- Al2Ga2As3Sb (Amm2, no. 38): WC electron band mass 0.05 mₑ
- CdSnPAs (I2_12_12_1, no. 24), +1% (100) biaxial strain: HISS computed Eg (direct) 1.089 eV, energy relative to the unstrained structure 1.491 meV atom⁻¹, direction-averaged in-plane stress σip (positive for tension) 0.891 GPa
- Mg2CdHgTe4 (P3m1, no. 156): DD-r2SCANH computed Eg (direct) 1.435 eV
- BiSeI (bismuth selenoiodide) (P6_3mc, no. 186): SCAN+rVV10 cell volume per atom 35 Å³ per atom; vs measured: BiSeI (Pnma): volume = 32.34 Å³/atom (293 K, diffraction)